Calculated properties

CaC2-type BaO2 / DFT (PBEsol) / V/N: 16.0 Å³ per atom; vs experimental value: volume 16.33 Å³/atom (diffraction)
CsRbK2Au2Sb2 (Pm), -1.5% biaxial strain in the (001) plane / PBE0 / calculated minimum vertical band gap: 2.239 eV
Fr4ZnSb2 (R-3m) / B1WC / V/N: 52.5 Å³ per atom
ScRu3C (Pm-3m) / LAK / mean density of states in a window of roughly ±0.2 eV centred on EF: 0.453 states/eV per atom
CaNi2Zn2 (I4/mmm) / HSE06 hybrid DFT / minimum optical phonon frequency ω_min at the Γ point (imaginary modes negative): 104.2 cm⁻¹
ZrTiPd (P4/nmm) / r2SCAN+SOC / mean density of states in a window of roughly ±0.2 eV centred on EF: 0.802 states/eV per atom
Co4GaAl2Sn (Pmmm) / HSE06 hybrid DFT / net spin moment: 0.40 Bohr magnetons per atom
TaPtGa (F-43m) / DFT-LDA / V/N: 17.5 Å³ per atom
WVS3Te (P3m1) / PBEsol+DMFT / largest long-lived d-shell local moment in the paramagnetic state: 0.567 μB / instantaneous d-shell moment (maximum over sites): 1.843 μB / quasiparticle mass renormalisation: 1.543
TaSi2 (Fddd), +6.75% shear strain between [100] and [001] / HSE06 hybrid DFT / mean density of states in a window of roughly ±0.2 eV centred on EF: 0.198 states/eV per atom / strain-induced change in total energy: 32.24 meV per atom / τ: 10.24 GPa
MgZn2O3 (I4/mmm), at 1.5 GPa / DFT (PBEsol) / V/N: 9.6 Å³ per atom
LaYPS (R3m) / PET-OMAD-S (machine-learned potential) / Hill-averaged shear modulus GH: 37.78 GPa / modulus of elasticity (Hill average): 99.07 GPa / C11: 134.9 GPa / C12: 53.60 GPa / C13: 72.43 GPa / C33: 119.8 GPa
Y3Au2Zn (P4/mmm) / DFT (PBEsol) / V/N: 22.2 Å³ per atom
ZrGe (Fm-3m) / DFT (PBEsol) / formation energy per atom: -0.81 eV per atom
W3Mo5 (P-4m2), on the lattice of Ta3Mo5 / r2SCAN meta-GGA / room-temperature resistivity: 8.0 uOhm cm
9R-BaRuO3 (R-3m), +0.8% uniaxial strain along [0001] / PET-MAD-S 1.6 (machine-learned potential) / strain-induced change in total energy: 0.490 meV per atom / axial stress under uniaxial loading (tensile positive): 1.400 GPa
LaLu3O4F4 (Imm2) / DFT (PBEsol) (remark: without LO-TO splitting) / maximum zone-center phonon frequency (no LO-TO splitting): 560 cm⁻¹
Al2Si2O7 (C2/m) / HSE06+BSE / n_BSE(589 nm): 1.774; vs experimental value: Al2Si2O7 (high-pressure phase): refractive index 1.757 (at 589 nm, mean index, synthesised above about 100 kbar, possible OH content)
Ba2LaBiO6 (Fm-3m) / vdW-DF2 / V/N: 18.7 Å³ per atom
TaNb2TiN4 (P3m1) / PET-MAD-S 1.6 (machine-learned potential) / V/N: 10.6 Å³ per atom
Pd4Pt2Ge3 (Amm2) / PET-OMat-S (machine-learned potential) / V/N: 15.7 Å³ per atom
MgYAu2Cd2 (P-3m1) / DFT (PBEsol) (remark: without LO-TO splitting) / maximum zone-center phonon frequency (no LO-TO splitting): 237 cm⁻¹
Al3P2Sb (I-4m2) / SOGGA / V/N: 22.9 Å³ per atom
kesterite-type Cu2ZnGeTe4, +2% uniaxial strain along [100] / DFT-LDA / V/N: 26.4 Å³ per atom
Pb2CdSeSTe (Cm) / GAM (remark: doubtful: it relaxed to a cell whose proportions differ from the given one's by over 8%) / formation energy per atom: -0.34 eV per atom
ordered W0.5Mo0.5Ru3 (P-6m2) / r2SCAN meta-GGA / unit-cell parameter a: 5.465 Å / lattice parameter c: 4.334 Å / ρ: 13.13 g cm⁻³ / mean nearest-neighbour distance: 2.680 Å
Cu2CrS4 (I-42m) / r2SCAN+rVV10 (remark: without LO-TO splitting) / maximum zone-center phonon frequency (no LO-TO splitting): 478 cm⁻¹
Ti2CdN (Cmcm), on the lattice of Zr2CdN / r2SCAN meta-GGA / mean nearest-neighbour distance: 2.310 Å / mean first-shell distance ⟨R⟩ for the Ti site: 2.181 Å
LuBiV2O8 (I-4) / DFT (PBEsol) / ρ: 7.151 g cm⁻³ / mean nearest-neighbour distance: 1.830 Å / unit-cell parameter a: 5.030 Å / lattice parameter c: 11.27 Å / average of the 8 shortest interatomic distances from the Bi site: 2.419 Å
Ta2Pd (P4/nmm), +2.25% shear strain between [001] and [100] / DFT (PBEsol) (remark: without LO-TO splitting) / maximum zone-center phonon frequency (no LO-TO splitting): 192 cm⁻¹
Ca4Fe (Pm-3m), on the lattice of Ca4Pt / PBEsol+DMFT / largest long-lived d-shell local moment in the paramagnetic state: 2.058 μB / instantaneous d-shell moment (maximum over sites): 2.192 μB / quasiparticle mass renormalisation: 1.036
Ag2CdGeS3Se (Cm) / HSE06 hybrid DFT / unit-cell parameter a: 8.098 Å / lattice parameter b: 7.987 Å / lattice parameter c: 7.170 Å / ρ: 4.972 g cm⁻³ / mean nearest-neighbour distance: 2.374 Å / interaxial angle β in the conventional cell: 123.9 deg